Calculated properties

Q: What does MACE-MPA-0 (machine-learned potential) give for ScAlN2 in No. 156?
A: The highest zone-centre vibration of the computed cell is 754.7 cm⁻¹.

Task: estimate the PBE result for the (110) surface plane of Mn2AuAl in No. 47 (slab thickness = 9.0 Å).
Answer: magnetic moment 1.7 μB per atom

Task: estimate the PBEsol result for CaMgZn2Sn2Se8 in No. 5.
Answer: volume 28 Å³ per atom

Q: What does PBE give for the (100) surface plane of TiSi in No. 65 (slab thickness = 5.5 Å)?
A: The surface energy is 1.6 J/m².

Q: What does PBE give for CdTe?
A: The volume is 36 Å³ per atom.
Experiment gives it a volume of 34.01 Å³/atom (diffraction).

Task: estimate the HSE06@PBE result for the (110) surface plane of In2Si2O7 in No. 12 (slab thickness = 10.5 Å).
Answer: calculated band gap 3.9 eV

Task: estimate the HSE06@PBE result for the (11-20) surface of Na3LiS4 in P-6m2 (6.5 Å film).
Answer: calculated band gap 2.3 eV

Task: estimate the PBEsol result for P(O) (next to 4 Zn) in CdZnO2 in No. 156 (1 in every 16 substituted).
Answer: calculated gap between filled and empty levels 0.000 eV

Task: estimate the r²SCANh result for 4H-BaSrMn2O6 (remark: not the ground state).
Answer: magnetic moment 0.6 μB per atom

Q: What does r2SCAN give for a film, in (110) orientation, of K2SiF6 (about 12 Å thick, with bromine in place of the outermost fluorine)?
A: The electron affinity is 2.0 eV.

Q: What does r²SCAN+SOC give for neutral N(i) in Ta2NbC3 in No. 164 (24 atoms/cell)?
A: The density of states within about 0.4 eV of the Fermi level is 0.299 states/eV per atom.

Task: estimate the LAK result for Ti2Pt2SiGe in No. 115.
Answer: calculated widest gap near the Fermi level 1.207 eV and calculated gap between filled and empty levels 1.207 eV

Q: What does LDA give for the (110) surface of AuCuAl4 in Cmme (8.8 Å film) (remark: doubtful)?
A: The density of states at the Fermi level is 0.292 states/eV per atom.

Q: What does PBE give for Sn(Ga) in GaSb (1 in every 16 substituted) (remark: doubtful)?
A: The substitution energy is 0.8 eV.

Task: estimate the PBE result for the (010) surface of VMnAlB2 in Amm2 (8.7 Å film) (remark: doubtful).
Answer: density of states within about 0.2 eV of the Fermi level 0.762 states/eV per atom

Q: What does PBEsol give for neutral Al(In) in InAl2P3 in No. 44 (30 atoms/cell)?
A: The mean outward shift of the defect site's first shell of neighbours is -0.138 Å and the largest shift of a host atom is 0.139 Å.

Q: What does r2SCAN give for monoclinic CoGe?
A: The density of states within about 0.2 eV of the Fermi level is 0.483 states/eV per atom.

Q: What does MACE-MPA-0+D3(BJ) (machine-learned potential) give for Te(Se) (next to 4 Hg) in HgZn2S2Se in No. 156 (1 in every 6 substituted)?
A: The substitution energy is 0.4 eV.

Task: estimate the HSE06@PBE result for the (010) surface plane of LiSbSe2 in No. 8 (slab thickness = 11.4 Å).
Answer: calculated smallest direct gap 1.125 eV

Q: What does PET-MAD-S 1.6 (machine-learned potential) give for In2Ga2Sb3P in No. 42?
A: The shear modulus (Hill average) is 26.74 GPa, the Young's modulus (Hill average) is 68.00 GPa, the highest zone-centre vibration of the computed cell is 306.4 cm⁻¹, the energy of mixing from InGaSb2 and InGaP2 in the P-4m2 structure is 29.31 meV/atom, the Poisson's ratio (Hill average) is 0.272 and the Vickers hardness (empirical estimate) is 4.038 GPa.

Q: What does PBEsol give for GeSb2Te4 in R-3m?
A: The volume is 29 Å³ per atom.

Q: What does r²SCAN+rVV10 give for neutral Va(Sb) (4-fold site) in LaPd2Sb2 in No. 129 (30-atom supercell, elemental reference states) (remark: doubtful: it includes the strain energy of another functional's geometry)?
A: The formation energy is 1.4 eV.

Q: What does HSE06@PBE give for the (11-20) surface plane of LaYO3 in No. 156 (slab thickness = 3.8 Å)?
A: The ionization energy is 5.5 eV.

Q: What does PBE give for Zn substituting for Al in CuAlSn2O6 in R3 (1 in 4)?
A: The substitution energy is 3.4 eV.

Q: What does LDA give for the (010) surface of MgZn3O4 in Amm2 (4.0 Å film)?
A: The work function is 5.8 eV.

Q: What does MS2 give for Sr(Ca) in CaSnPb2 in No. 123 (25% Sr doping)?
A: The density of states within about 0.4 eV of the Fermi level is 0.423 states/eV per atom.

Q: What does PBE give for Ti4CS in I-4m2?
A: The formation energy is -0.7 eV per atom.

Task: estimate the RPBE result for the (100) surface plane of perovskite YCrO3 (slab thickness = 11.1 Å) (remark: not the ground state).
Answer: ionization energy 3.7 eV

Q: What does HSE06@PBE give for Ga2Al2GeO8 in No. 12?
A: The calculated widest gap near the Fermi level is 4.604 eV and the calculated gap between filled and empty levels is 4.604 eV.

Q: What does revPBE give for neutral Va(F) in Cs2HfF6 in No. 147 (27-atom supercell, elemental reference states) (remark: doubtful: it includes the strain energy of another functional's geometry)?
A: The formation energy is 6.3 eV.

Q: What does PBEsol give for the (110) surface of MgGeP2 in I-42d (8.2 Å film)?
A: The surface energy is 0.8 J/m².

Q: What does PET-MAD-S 1.6 (machine-learned potential) give for Ga5AlPN2As3 in Pm?
A: The formation energy is -0.3 eV per atom.